GGA-PBEsol predicts that Mn_Fe in hexagonal Sc₆FeTe₂ (scandium iron telluride) (P6̄2m, no. 189) (doped with 25% manganese) has a lattice constant a of 7.608 Å, a length of lattice vector c of 3.751 Å, an average distance from the dopant site to its 6 nearest neighbors of 2.593 Å and a lattice volume change on a per-atom basis of 0.238 %.
r2SCAN meta-GGA gives Pd2Si (P4/nmm) a lattice constant a of 3.759 Å, a length of lattice vector c of 6.218 Å, a crystallographic density Dx of 9.107 g/cm³, a mean nearest-neighbour distance of 2.358 Å and a minimum interatomic distance of 2.310 Å. As measured, Pd2Si (P-62m) has a density of 9.6 g/cm³.
r2SCAN meta-GGA gives S substituting for O (site 1 of 4) in CoP2O7 (C2) (1 in 21) a lattice constant a of 6.719 Å, a lattice parameter b of 7.865 Å, a length of lattice vector c of 4.525 Å, an average distance from the dopant site to its 2 nearest neighbors of 2.128 Å and a lattice volume change on a per-atom basis of 3.826 %.
r2SCAN meta-GGA predicts that Pb_Ga (site 1 of 3) in tetragonal intermetallic Sr₂PtPd₃Ga₄ (P4̄m2, no. 115) (1 in every 16 substituted) has a lattice constant a of 4.446 Å, a length of lattice vector c of 10.22 Å, an average distance from the dopant site to its 4 nearest neighbors of 2.733 Å and a lattice volume change on a per-atom basis of 1.508 %.
r2SCAN meta-GGA predicts that Ge substituting for Si in Cu2HgSiS3Te (Cm) (1 in 4) has a lattice constant a of 8.036 Å, a lattice parameter b of 7.981 Å, a length of lattice vector c of 6.592 Å, an average distance from the dopant site to its 3 nearest neighbors of 2.267 Å and a lattice volume change on a per-atom basis of 0.765 %.
r2SCAN meta-GGA gives rhombohedral intermetallic Ti₄CuAl₃ (R3m, no. 160) a lattice constant a of 2.867 Å, a length of lattice vector c of 54.03 Å, a crystallographic density Dx of 4.352 g/cm³, a mean nearest-neighbour distance of 2.759 Å and a minimum interatomic distance of 2.615 Å.
r2SCAN meta-GGA gives W_Zr (15-fold site) in orthorhombic Zr₃AlN (zirconium aluminum nitride) (Cmcm, no. 63) (1 in every 18 substituted) a lattice constant a of 3.348 Å, a lattice parameter b of 11.44 Å, a length of lattice vector c of 8.962 Å, an average distance from the dopant site to its 2 nearest neighbors of 2.192 Å and a lattice volume change on a per-atom basis of -1.904 %.
r2SCAN meta-GGA gives Si substituting for P (site 4 of 5) in In4Al4P5Sb3 (Pm) (1 in 10) a lattice constant a of 8.448 Å, a lattice parameter b of 4.119 Å, a length of lattice vector c of 12.65 Å, an average distance from the dopant site to its 4 nearest neighbors of 2.506 Å and a lattice volume change on a per-atom basis of 0.211 %.
r2SCAN meta-GGA gives Cs_Ba (7-fold site) in orthorhombic Ba₃VO₆ (barium vanadium oxide) (Cmc2₁, no. 36) (doped with 8.33% cesium) a lattice constant a of 10.51 Å, a lattice parameter b of 13.37 Å, a length of lattice vector c of 5.741 Å, an average distance from the dopant site to its 7 nearest neighbors of 3.075 Å and a lattice volume change on a per-atom basis of 2.074 %.
r2SCAN meta-GGA predicts that In2Al5P2As5 (Cm) has a lattice constant a of 17.64 Å, a lattice parameter b of 4.050 Å and a length of lattice vector c of 9.951 Å.
r2SCAN meta-GGA predicts that HfZr2N (Cmc21) has a lattice constant a of 3.237 Å, a lattice parameter b of 17.01 Å, a length of lattice vector c of 5.202 Å, a crystallographic density Dx of 8.693 g/cm³, a mean nearest-neighbour distance of 2.244 Å and a minimum interatomic distance of 2.200 Å.
r2SCAN meta-GGA predicts that NaCr3O8 (C2/m) has a lattice constant a of 8.450 Å, a lattice parameter b of 5.461 Å and a length of lattice vector c of 6.792 Å. Experimentally, it has a = 8.496, b = 5.476, c = 6.799 Å (X-ray powder diffraction, on the paper's own axes).
r2SCAN meta-GGA gives Al_In in wurtzite InP (1 in every 24 substituted) a lattice constant a of 4.155 Å, a length of lattice vector c of 6.824 Å, an average distance from the dopant site to its 4 nearest neighbors of 2.401 Å and a lattice volume change on a per-atom basis of -0.961 %.
GGA-PBEsol gives a (112̄0)-oriented film of intermetallic RbNaTlBi (film thickness ~11 Å, plane indexed on the ordered lattice) a lattice constant a of 6.962 Å, a lattice parameter b of 9.146 Å, a mean nearest-neighbour distance of 3.238 Å and a separation of the outermost nuclei along the surface normal of 8.411 Å.
r2SCAN meta-GGA gives Br substituting for S (site 1 of 2) in a sheet of ZrTiSnS6 (1 in 24) a lattice constant a of 6.292 Å, a separation of the outermost nuclei along the surface normal of 3.167 Å, an average distance from the dopant site to its 3 nearest neighbors of 2.859 Å and an areal strain based on area per atom of 1.287 %.
r2SCAN meta-GGA predicts that Ga substituting for Pb (site 1 of 2) in Pb2ZrNbO6 (R3m) (1 in 8) has a lattice constant a of 5.807 Å, a length of lattice vector c of 14.39 Å, an average distance from the dopant site to its 3 nearest neighbors of 2.460 Å and a lattice volume change on a per-atom basis of -0.523 %.
GGA-PBEsol predicts that Ga_Cd in orthorhombic KCdCl₃ (potassium cadmium chloride) (Imma, no. 74) (1 in every 6 substituted) has a lattice constant a of 7.190 Å, a lattice parameter b of 10.07 Å, a length of lattice vector c of 7.233 Å, an average distance from the dopant site to its 6 nearest neighbors of 2.504 Å and a lattice volume change on a per-atom basis of -0.533 %.
GGA-PBEsol gives YbVO4 (I41/amd) a lattice constant a of 7.048 Å, a length of lattice vector c of 6.198 Å, a crystallographic density Dx of 6.213 g/cm³, a mean nearest-neighbour distance of 1.798 Å and a minimum interatomic distance of 1.706 Å. In experiments on YbVO4 (I41/amd), a = 7.043, c = 6.247 Å.
r2SCAN meta-GGA predicts that In_Li (site 1 of 3) in rhombohedral Li₇TaO₆ (lithium tantalum oxide) (R3, no. 146) (1 in every 14 substituted) has a lattice constant a of 5.794 Å, a length of lattice vector c of 14.48 Å, an average distance from the dopant site to its 3 nearest neighbors of 2.273 Å and a lattice volume change on a per-atom basis of 9.840 %.
r2SCAN meta-GGA predicts that Mn substituting for Ge in β-MoGe2 (I4/mmm) (1 in 18) has a lattice constant a of 3.311 Å, a length of lattice vector c of 8.250 Å, an average distance from the dopant site to its 10 nearest neighbors of 2.727 Å and a lattice volume change on a per-atom basis of 0.218 %.
r2SCAN meta-GGA predicts that trigonal Ti₃Cu₄Ge₂ (titanium copper germanide) (P31m, no. 157) has a lattice constant a of 6.159 Å and a length of lattice vector c of 3.832 Å.
r2SCAN meta-GGA gives Ga_Si in tetragonal ZrNi₂Si₂ (zirconium nickel silicide) (I4/mmm, no. 139) (doped with 25% gallium) a lattice constant a of 3.776 Å, a length of lattice vector c of 9.718 Å, an average distance from the dopant site to its 5 nearest neighbors of 2.336 Å and a lattice volume change on a per-atom basis of 2.164 %.
GGA-PBEsol gives Fe substituting for V in A15 V3Pt (Pm-3n) (1 in 24) a lattice constant a of 4.745 Å, an average distance from the dopant site to its 14 nearest neighbors of 2.745 Å and a lattice volume change on a per-atom basis of -0.549 %.
r2SCAN meta-GGA predicts that Zr_Ti in monoclinic Ba₂TiO₄ (barium titanium oxide) (P2₁/c, no. 14) (1 in every 4 substituted) has a lattice constant a of 6.213 Å, a lattice parameter b of 7.721 Å, a length of lattice vector c of 11.93 Å, an average distance from the dopant site to its 4 nearest neighbors of 1.961 Å and a lattice volume change on a per-atom basis of 2.253 %.